DFT results

| Compound | Space group | System | Theory | Remark | Result | lab value |
|---|---|---|---|---|---|---|
| Ca$_4$MgTe$_5$(11$\bar{2}$0) surface | R$\bar{3}$m | film thickness 6.6 Å | DFT-r2SCAN | - | electron affinity χ 2.88 eV | - |
| TiVGe | I4/mmm | - | DFT-r2SCAN | - | a-axis length 3.593 angstrom; c-axis length 13.91 angstrom | - |
| TaAu$_2$Cu(110) surface | P4/mmm | film thickness 6.2 Å | BLYP | - | workfunction 4.05 eV | - |
| Rb$_4$IrO$_4$(100) surface | I4/m | film thickness 4.1 Å | r2SCAN+D3(BJ)-ATM | not the ground state | electron affinity χ 1.14 eV | - |
| La$_6$Ag$_3$Au | Amm2 | - | DFT-r2SCAN | - | average nearest-neighbor distance around Ag (CN = 8) 3.290 angstrom | - |
| Nb$_3$Co$_2$Cu | P4/mmm | - | DFT-HSE06 | - | cell volume per atom 14.1 Å³ per atom | - |
| YAgTeS | Cmm2 | - | BEEF-vdW | - | highest zone-center phonon frequency of the computed cell 284.9 cm^-1; YAgS$_2$–YAgTe$_2$ mixing energy (P$\bar{4}$21m endmembers as reference) 22.75 meV/atom | - |
| K3InP2 | Ibam | Ga substituting for In, 25% Ga | DFT (LDA) | - | theoretical largest energy gap near the Fermi level 0.849 eV; theoretical E$_{gap}$ (HOMO-LUMO) 0.849 eV | - |
| InGa2Te3 | Cm | sheet, 2 layers | r2SCAN+D3(BJ) | - | mean nearest-neighbor separation 2.617 angstrom; vertical distance between the top and bottom atoms 13.14 angstrom; average interlayer spacing 7.646 angstrom | - |
| SrPt$_2$Cd$_4$ | P4$_2$/mnm | Pd-for-Pt substitution (PdPt), 1 out of 8 | DFT-r2SCAN | doubtful: the k-mesh, or the interpolation on it, may be too coarse | a-axis length 8.323 angstrom; c-axis length 4.440 angstrom | - |
| LaAlS$_3$ | R$\bar{3}$c | - | PET-MAD-S 1.6 (machine-learned potential) | - | cell volume per atom 20.5 Å³ per atom | - |
| SnTe | P63/mmc | - | DFT-PBEsol | - | a-axis length 4.320 angstrom; c-axis length 7.800 angstrom; ρ 6.490 g/cm^3; mean nearest-neighbor separation 3.166 angstrom; shortest interatomic distance 3.166 angstrom | SnTe (Fm-3m): density = 6.44 g/cm³ |
| L10 FeNi | P4/mmm | - | WC | - | net magnetization 1.56 Bohr magnetons per atom | FeNi (alloy, Fm-3m): saturation moment per atom = 1.64 μB (magnetic induction) |
| Na$_3$Ba$_3$SbBi$_2$ | P$\bar{6}$2m | - | DFT-HSE06 | - | cell volume per atom 36.5 Å³ per atom | - |
| Ag6GeSO8 | I41/amd | Te substituting for Ag (5-fold site), 1 in 12 | DFT-PBEsol | - | ΔE$_{sub}$ -0.17 eV | - |
| YbLu$_3$O$_4$Cl$_4$ | Pm | - | r2SCAN+D3(BJ) | - | electron effective mass m* 1.32 m_e | - |
| Ca2In2S5 | P-3m1 | sheet, 1 layer | r2SCAN+D3(BJ) | - | cleaving energy 0.28 J/m^2 | - |
| Zr$_2$Ni$_2$In(110) surface | Cmmm | film thickness 11.3 Å | r2SCAN+rVV10 | - | density of states within about 0.2 eV of the Fermi energy 0.760 states/eV per atom | - |
| Sc$_9$NbGe$_6$ | P$\bar{6}$ | closely spaced impurity pair | HSE12s | doubtful: the average over energy may be far from the value at the Fermi level itself, and can even change the other way | density of states within about 0.4 eV of the Fermi energy 0.457 states/eV per atom | - |
| Fe$_3$Co$_3$Pt$_2$Ni$_2$(110) surface | P4mm | film thickness 7.9 Å | DFT-HSE06 | - | workfunction 4.71 eV | - |
| TaRuCo | P63/mmc | (10-10) surface, 7.3 Å film | MACE-MPA-0 (machine-learned potential) | - | surface energy γ 2.71 J/m^2 | - |
| SrV3O7 | Pmmn | Cl substituting for O (2-fold site), 1 in 28 | N12 | - | total spin moment per cell 13 μB; maximum spin magnetic moment on a single atom 1.785 μB | - |
| TiNbSb | I4mm | (100) surface, 5.3 Å film | DFT-PBEsol | - | workfunction 3.74 eV | - |
| ThSe$_2$Cl$_2$ | C2/m | - | r2SCAN+D3(BJ) | - | average interlayer spacing 6.385 angstrom | - |
| Ru$_4$Ni$_3$ | - | thin (100)-oriented layer, approx. thickness: 8 Å, orientation: {221} (parent cubic basis), substitution: Fe for outermost Ru | HISS | - | theoretical VBM–CBM gap 0.00 eV | - |
| NbSn$_2$S$_5$Se | P1 | In-for-Sn substitution (InSn) (next to 6 S), 1 out of 8 | HSE03 | - | density of states within about 0.4 eV of the Fermi energy 0.167 states/eV per atom | - |
| PtNiAl$_3$ | P2$_1$/m | - | LAK | - | density of states within about 0.4 eV of the Fermi energy 0.209 states/eV per atom | - |
| MgCoO$_3$(0001) surface | R$\bar{3}$ | film thickness 4.5 Å | PET-OMat-S (machine-learned potential) | - | surface energy γ 0.96 J/m^2 | - |
| Sr3Ni4Sb4 | I-42m | La substituting for Sr, 1 in 9 | r2SCAN+rVV10 | - | density of states within about 0.4 eV of the Fermi energy 0.630 states/eV per atom | - |
| Cd8Se5Te3 | P3m1 | - | DFT-r2SCAN | - | a-axis length 4.451 angstrom; c-axis length 29.07 angstrom | - |
| TiS3 | P21/m | - | HSE06+D3(BJ) | - | theoretical largest energy gap near the Fermi level 1.056 eV; theoretical E$_{gap}$ (HOMO-LUMO) 1.056 eV | band gap = 1.3 eV |
| TiAl$_7$ | P2/m | neutral N interstitial ($\mathrm{N_{i}}$), 32-atom simulation cell | HISS | - | density of states within about 0.4 eV of the Fermi energy 0.350 states/eV per atom | - |